DFT results

When the ScW3B4(113) surface (space group Amm2) is calculated with PBEsol, the γ_surf is 3.29 J/m^2.
When Ru3Sn4Sb3 (space group Im-3m) is calculated with r2SCAN, the theoretical density is 9.16 g/cm3, the formation energy with respect to competing phases is 14 meV per atom, the cohesion energy is 4.15 eV/atom and the D(E_F) is 0.04 per eV per atom.
When Li2MoO4 (lithium molybdate) (space group I-42d) is calculated with r2SCAN, the elastic shear modulus is 23 GPa and the elastic modulus is 59 GPa.
When the TbCrSi(001) surface (space group P4/nmm) is calculated with r2SCAN, the E_vac − E_F is 2.77 eV.
We ran r2SCAN on Zn4Be3Ge3O12S (space group P-43n) and found that its elastic shear modulus is 51 GPa and its elastic modulus is 136 GPa.
We ran HSE06 on Ti2InBi (space group P4/nmm) and found that its theoretical electronic band gap is 0.00 eV.
We ran r²SCAN+rVV10 on Rb2CuZnAlTe4 (space group I222) and found that its volume per atom is 31.2 Å3/atom.
We ran r2SCAN on interstitial H in AlZr2Ti2TaN6 (space group C2/m) and found that its H binding energy (one added atom) is -1.52 eV, its relaxation volume of one H interstitial is 3.9 Å^3 and its Δμ_tot of the cell upon incorporation of a single H atom is 0.00 μ_B.
When ScIrTe4 (space group P2/m) is calculated with r²SCAN+D4, the theoretical density is 7.59 g/cm3, the formation energy with respect to competing phases is 165 meV per atom and the D(E_F) is 0.52 per eV per atom.
We ran r2SCAN on rock-salt radium oxide and found that its volume per atom is 23.5 Å3/atom.
When KNa2BiO4 (space group C2/m) is calculated with r²SCAN+rVV10, the E_form is -1.52 eV/atom.
When HfTaMoO6 (space group P42nm) (start: r²SCAN) is calculated with spin-polarised G₀W₀@r²SCAN, the r²SCAN-based G₀W₀ offset of the lowest unoccupied d level above the conduction band edge is 0.00 eV.
When WHg7As7P6 (space group R3) is calculated with r²SCAN+rVV10, the theoretical density is 7.61 g/cm3, the formation energy with respect to competing phases is 265 meV per atom and the cohesion energy is 2.49 eV/atom.
We ran r²SCAN+rVV10 on RbAuSe (space group Cmcm) and found that its elastic shear modulus is 8 GPa and its elastic modulus is 21 GPa.
When Sn2Ta2O7 (space group P21/c) is calculated with r2SCAN, the volume per atom is 16.5 Å3/atom. When Sn2Ta2O7 (Fd-3m) is measured, the volume is 13.08 Å³/atom (diffraction).
When LiZr2O2 (space group R-3m) is calculated with r2SCAN, the elastic shear modulus is 63 GPa and the elastic modulus is 161 GPa.
When BeSiN2 (beryllium silicon nitride) (space group Pmc21) is calculated with r2SCAN, the volume per atom is 8.3 Å3/atom. Experimentally, BeSiN2 (Pna21) has a volume of 8.36 Å³/atom (diffraction).
We ran r2SCAN on RhCd (space group Pm-3m) and found that its E_form is -0.11 eV/atom.
We ran r²SCAN+rVV10 on the Mg4Cd4O(O2)F12(10-11) surface (space group R3m) (remark: perhaps lowered by a distortion) and found that its γ_surf is 1.01 J/m^2.
When Ti2WC3 (space group P-3m1) is calculated with r2SCAN, the average surface energy γ_avg of the Wulff particle is 1.58 J/m^2, the surface area fraction of the dominant form on the equilibrium crystal shape is 100 %, the particle flatness (Wulff model) is 1, the degree of elongation of the equilibrium particle shape is 1, the sphericity (Wulff construction) is 0.81 and the 5 nm particle formation energy is -0.520 eV/atom.
When RbTi2W5Bi (space group P4/nmm) is calculated with r²SCAN+rVV10, the magnetic moment per atom is 0.00 Bohr magnetons per atom.
We ran r²SCAN+rVV10 on wurtzite aluminum arsenide and found that its bulk elastic modulus is 77 GPa. As measured, AlAs (F-43m) has a bulk modulus of 78.1 GPa.
When the Al5C3N(0001) surface (space group P63mc) is calculated with r2SCAN (remark: may be polar), the γ_surf is 1.33 J/m^2.
When BeZnAsI (space group Pna21) is calculated with HSE06, the theoretical electronic band gap is 2.99 eV.
We ran HSE06 on GaTi2VO8 (space group Pc) and found that its theoretical E_g (direct) is 3.35 eV and its theoretical band gap including spin-orbit coupling is 3.28 eV.
When the (10-17) surface of CaSn(BO3)2 (space group R-3) is calculated with r²SCAN+rVV10, the γ_surf is 1.22 J/m^2.
When LiPd3H4 (space group Pm-3m) is calculated with r2SCAN, the E_form is -0.22 eV/atom.
When the alpha-lanthanum(20-23) surface is calculated with r2SCAN, the γ_surf is 0.78 J/m^2.
When Ca9Y2O12 (space group C2/m) is calculated with HSE06, the static dielectric constant ε_0 is 14.0.
We ran r²SCAN+U on CrVO3 (space group Ibca) and found that its E_form is -2.42 eV/atom.
When RbTmHfSe4 (space group P-1) is calculated with HSE06 (remark: 4f levels left out), the theoretical electronic band gap is 2.17 eV.
We ran r2SCAN on Ta5Zn (space group Cmmm) and found that its magnetic moment per atom is 0.00 Bohr magnetons per atom.